PBEsol gives InGa2P2As (space group I-4m2) (at 1.5 GPa) a cell volume per atom of 22.2 Å³ per atom.
SevenNet-l3i5 (machine-learned potential) gives Ga3AlP3Sb (space group Cm) a cell volume per atom of 22.7 Å³ per atom.
PET-OMAD-S+D3(BJ) (machine-learned potential) predicts that MgHgS2 (space group R-3m) (+0.5% biaxial strain in the (0001) plane) has a cell volume per atom of 22.8 Å³ per atom.
PET-MAD-S 1.6 (machine-learned potential) predicts that Al4InNPAs3 (space group Cm, #8) has a cell volume per atom of 20.5 Å³ per atom.
r2SCAN predicts that NiSbO2 (space group C2221) has a cell volume per atom of 13.6 Å³ per atom.
HSE06 gives CsRbNa2S2 (space group P4mm, #99) a cell volume per atom of 29.3 Å³ per atom.
vdW-DF2 predicts that SrSnP (space group P21/m, #11) has a cell volume per atom of 30.9 Å³ per atom.
Stillinger-Weber (force field) predicts that CdHgS2 (space group R3m, #160) has a cell volume per atom of 25.0 Å³ per atom.
In the lab, Zr2Ni (I4/mcm) shows a volume of 18.47 Å³/atom (diffraction). vdW-DF-cx predicts that C16 Zr2Ni (space group I4/mcm, #140) has a cell volume per atom of 17.8 Å³ per atom.
In experiments on SrC2 (C2/c), the volume is 19.25 Å³/atom (diffraction). r2SCAN gives SrC2-II (space group C2/c) a cell volume per atom of 19.3 Å³ per atom.
GAM gives MgSc2GeO6 (space group P-3m1, #164) (biaxial ε∥ = +0.8%, (0001) plane) a cell volume per atom of 12.8 Å³ per atom.
PBEsol gives Ni3Zn3Al (space group R-3m) a cell volume per atom of 12.8 Å³ per atom.
Experiment gives LaOF (P4/nmm) a volume of 16.32 Å³/atom (diffraction). SCAN+rVV10 gives tetragonal LaOF (space group P4/nmm) a cell volume per atom of 15.9 Å³ per atom.
LDA predicts that TiWS2Te2 (space group P-6m2, #187) has a cell volume per atom of 20.4 Å³ per atom.
HSE06+D3(BJ) predicts that HSbS2 (space group C2/m, #12) (biaxial ε∥ = +0.8%, (010) plane) has a cell volume per atom of 19.9 Å³ per atom.
HSE06 gives FePdAl2 (space group P4/mmm, #123) a cell volume per atom of 12.6 Å³ per atom.
When KTe (P63/mmc) is measured, the volume is 42.70 Å³/atom (diffraction). HSE06 gives KTe (space group P63/mmc, #194) a cell volume per atom of 42.8 Å³ per atom.
PBEsol gives MgGa2O3Se (space group P1, #1) a cell volume per atom of 15.4 Å³ per atom.
HSE06 gives thortveitite-type Sc2Ge2O7 (space group C2/m, #12) (biaxial ε∥ = -0.75%, (100) plane) a cell volume per atom of 12.4 Å³ per atom.
PET-OMAD-S (machine-learned potential) predicts that ZrCuIn (space group P63/mmc) has a cell volume per atom of 17.9 Å³ per atom.
PET-OMAD-S (machine-learned potential) predicts that Ti2V (space group P-3m1, #164) has a cell volume per atom of 15.1 Å³ per atom.
In the lab, unstrained As2Se3 (C2/m) shows a volume of 23.13 Å³/atom (diffraction). PET-OMat-S+D3(BJ) (machine-learned potential) predicts that As2Se3 (space group C2/m, #12) (uniaxial strain ∥ [100]: +1.5%) has a cell volume per atom of 23.5 Å³ per atom.
PET-OMat-S (machine-learned potential) gives MgCd2Hg2Se5 (space group I-4m2, #119) a cell volume per atom of 29.6 Å³ per atom.
PBEsol0 predicts that Cd2BN2Cl (space group C2/c, #15) has a cell volume per atom of 17.1 Å³ per atom.
SCAN gives Si2C3 (space group I-4m2, #119) (at 2.5 GPa) a cell volume per atom of 9.3 Å³ per atom.
LDA predicts that Ni3Ga2Ge (space group P-3m1, #164) has a cell volume per atom of 11.7 Å³ per atom.
r²SCAN+D3(BJ) predicts that SiTe2 (space group Ibam, #72) (biaxial ε∥ = -1.5%, (001) plane) has a cell volume per atom of 33.7 Å³ per atom.
PET-OMAD-S (machine-learned potential) gives ZnZrF6 (space group R-3) (+0.8% uniaxial strain along [0001]) a cell volume per atom of 15.9 Å³ per atom.
HSEsol gives Nb2MoAl (space group P42/mmc, #131) a cell volume per atom of 16.1 Å³ per atom.
Measurements on unstrained WS2 (R3m) find a volume of 17.74 Å³/atom (diffraction). HSE06+D3 gives 3R-WS2 (uniaxial strain ∥ [1-100]: -0.8%) a cell volume per atom of 17.9 Å³ per atom.
BEEF-vdW gives Sc2ZrO (space group Cmmm, #65) a cell volume per atom of 17.8 Å³ per atom.
OFR2 gives Cs3NaAu2AsP (space group Pm) a cell volume per atom of 35.8 Å³ per atom.